Computed values

CuAl2-type Ta2Ni [I4/mcm] was studied in PET-MAD-S 1.6 (machine-learned potential), where its cell volume per atom equals 15.3 A^3/atom. Measurements on it find a volume of 15.55 Å³/atom (diffraction).
Within PBEsol, the (0001) facet of α-Zr [P6$_3$/mmc] (7.8 Å film) is found to have a vacuum work function of 4.34 eV. When Zr (P63/mmc) is measured, the work function is 4.05 eV (photoelectric measurement).
A neutral S interstitial in 2H-MoS2 [P63/mmc] (24-atom cell) was studied in HSE06@PBE (remark: doubtful: the cells may differ in a second way, such as a distortion that only some of them made, so their differences needn't come from the stated change), where its calculated widest gap in the density of states around E$_F$ equals 1.015 eV and its calculated energy separation between the highest filled and lowest empty states equals 1.015 eV.
The (001) surface of orthorhombic BaCl2 [Pnma] (18.7 Å film) was studied in PBEsol, where its average nearest-neighbor distance equals 3.054 Å, its slab thickness between the outermost nuclei equals 17.27 Å and its shortest nearest-neighbor distance equals 3.004 Å.
The (11$\bar{2}$0) facet of BiSb [R3m] (8.9 Å film) was studied in PBEsol, where its specific surface energy equals 0.37 J m⁻².
The (110) facet of TiNbSi$_4$ [F222] (8.3 Å film) was studied in PBEsol, where its near-Fermi-level density of states (DOS, window half-width ≈ 0.2 eV) equals 0.544 states/eV per atom.
Within SevenNet-l3i5 (machine-learned potential), ScAlO3 [R3c] is found to have a cell volume per atom of 10.0 A^3/atom. In experiments on ScAlO3 (Pnma), the volume is 9.30 Å³/atom (diffraction).
Within PBEsol, the (110) facet of MnFe$_2$Ni$_3$ [Pmmm] (8.1 Å film) is found to have a magnetic moment per atom of 1.77 μB/atom.
A two-dimensional crystal of HfTiS$_4$ [C2/c] (2 layers) was studied in r²SCAN+D3(BJ), where its average nearest-neighbor distance equals 2.449 Å, its geometric thickness (center to center of the outermost atoms) equals 8.688 Å and its mean interlayer spacing ⟨d⟩ equals 5.809 Å.
Within PBEsol, the (0001) facet of K$_3$Sb [P6$_3$/mmc] (21.4 Å film) is found to have an E$_{vac}$ − E$_{CBM}$ of 1.91 eV. When K3Sb (hexagonal, P63/mmc) is measured, the electron affinity is 1.6 eV (n-type).
Pd$_4$TeSe$_7$ [P3m1] was studied in PBEsol, where its near-Fermi-level density of states (DOS, window half-width ≈ 0.4 eV) equals 0.413 states/eV per atom and its enthalpy of mixing ΔH$_{mix}$ from the P$\bar{3}$m1 end members PdTe$_2$ and PdSe$_2$ equals 3.305 meV/atom.
A neutral Ga interstitial in In$_2$GaAlP$_4$ [P3m1] (32-atom cell, from the pure elements) was studied in PET-OMat-S (machine-learned potential), where its energy of formation equals 1.98 eV.
The (100) facet of HfGeO$_4$ [Cmmm] (12.9 Å film) was studied in PBEsol (remark: doubtful: it includes the strain energy of another functional's geometry), where its specific surface energy equals 0.99 J m⁻².
A neutral Ag vacancy (next to 10 Ag and 2 Li) in LiAg$_2$ [P2/m] (24-atom cell, Li-rich) was studied in r2SCAN (remark: doubtful: it includes the strain energy of another functional's geometry), where its energy of formation equals 0.52 eV.
Within PBE, the (010) surface of B33 ZrNi [Cmcm] (5.0 Å film) is found to have a specific surface energy of 1.53 J m⁻².
Within PBEsol, trigonal SrGe$_2$ is found to have a calculated energy separation between the highest filled and lowest empty states of 0.000 eV.
The (101) facet of L10 FePt (4.4 Å film) was studied in PBE, where its vacuum work function equals 4.69 eV.
Within LDA, a film, in (001) orientation, of RbF (about 11 Å thick, with K for the outermost Rb) is found to have an ionization potential of 6.48 eV.
Si on the Sb site (site 1 of 2) in Sb$_4$Se$_3$Te$_3$ [P$\bar{1}$] (1 in 12) was studied in rVV10, where its substitutional energy equals 0.81 eV.
Within PBEsol, Hf$_2$Au [I4/mmm] is found to have a cell volume per atom of 19.7 A^3/atom. Experiment gives it a volume of 20.19 Å³/atom (diffraction).
A neutral Fe vacancy in Zr2Fe [I4/mcm] (24-atom cell) was studied in r2SCAN, where its near-Fermi-level density of states (DOS, window half-width ≈ 0.4 eV) equals 1.037 states/eV per atom.
Within PBEsol+D3, Zn substituting for Al (next to 4 As) in Al2PAs [R3m] (1 in 16) (remark: doubtful: the moment doesn't fit the electron count, so bands are partly filled on this k-mesh) is found to have a net spin magnetization integrated over the cell of 0.545 μ_B and a max. atomic spin moment m$_s$ of 0.050 μ_B.
SnPtSe4 [C2/c] was studied in PBE+D3(BJ), where its enthalpy of formation equals -0.39 eV/atom.
Fe substituting for Pd (site 2 of 2) in Rb2Pd3Se4 [Fddd] (1 in 12) was studied in r2SCAN, where its net spin magnetization integrated over the cell equals 2 μ_B and its max. atomic spin moment m$_s$ equals 2.166 μ_B.